* ordered HfPtS0.5Se3.5 [P3m1, #156], (0001)-plane biaxial strain: +1.5%: PBE+D3(BJ) DOS near EF (about ±0.4 eV) 0.155 states/eV per atom, strain energy 4.788 meV atom⁻¹, average in-plane stress (tensile positive) 2.310 GPa
* GeScInS4 [R3m, #160]: r²SCAN (remark: doubtful: it includes the strain energy of another functional's geometry) ΔEf -1.06 eV atom⁻¹
* Nb-Mo compound NbMo [Cmmm, #65], (100)-plane biaxial strain: +3%: PET-OMat-S (machine-learned potential) lowest optical phonon frequency at Γ (imaginary shown as negative) 169.8 cm^-1
* Mn-Fe-Co-Ni compound MnFeCoNi5 [Pmm2, #25], (001)-plane biaxial strain: +3.6%: MEAM (force field) strain energy 19.79 meV atom⁻¹, average in-plane stress (tensile positive) 7.342 GPa
* KFeSe2 (potassium iron selenide) [C2/c, #15], (001)-plane biaxial strain: -1%: PBEsol V/N 25.2 Å³/atom
* ordered Mg2Sn0.5Si0.5O4 [F-43m, #216]: PBE+D3(BJ) effective mass of electrons 0.32 mₑ
* Ir-Co compound IrCo3 [Cmmm, #65], under biaxial strain of +3% in the (001) plane, other dimensions fixed: PBEsol net spin moment 1.32 μB per atom
* Ni-Pd compound Ni3Pd [Pmmn, #59], FM state: PBE a 4.207 Å, lattice constant b 5.153 Å, cell parameter along the c axis 4.478 Å, density ρ 9.663 g/cm^3, mean nearest-neighbour (NN) spacing 2.509 Å
* ordered Sn0.5Ge0.5Se0.75Te0.25 [P4/mmm, #123]: LDA V/N 24.6 Å³/atom
* W-Ni compound WNi2 [I4/mmm, #139]: PET-OMat-S (machine-learned potential) (remark: doubtful: the cell is unstable against strain in DFT) elastic modulus C11 225.5 GPa, elastic modulus C12 304.8 GPa, elastic modulus C13 191.1 GPa, elastic modulus C33 414.6 GPa, elastic modulus C44 119.3 GPa
* Pt7Si4 [Imm2], at 4 GPa: PBEsol maximum distance from Si to its first-shell neighbors 3.071 Å, relative volume change -1.691 %
* ScBiSe2Te [R3m, #160]: HSE06 calculated Eg (direct) 1.464 eV
* AlGaB4N6 [Pm], -2% biaxial strain in the (001) plane: HSE06@PBE calculated band gap 3.86 eV
* monoclinic ZrO2 [P21/c], +2% uniaxial strain along [001]: HSE06@PBE calculated band gap 5.63 eV; vs lab value: unstrained ZrO2 (P21/c): band gap 5.5 eV
* ZrRuN2 (zirconium ruthenium nitride) [R-3m, #166], +2.4% shear, axes [0001] and [1-100]: r²SCAN lowest optical phonon frequency at Γ (imaginary shown as negative) 86.19 cm^-1
* SnNiF4 (tin nickel fluoride) [C2/c, #15]: PBE+U ΔEf -2.40 eV atom⁻¹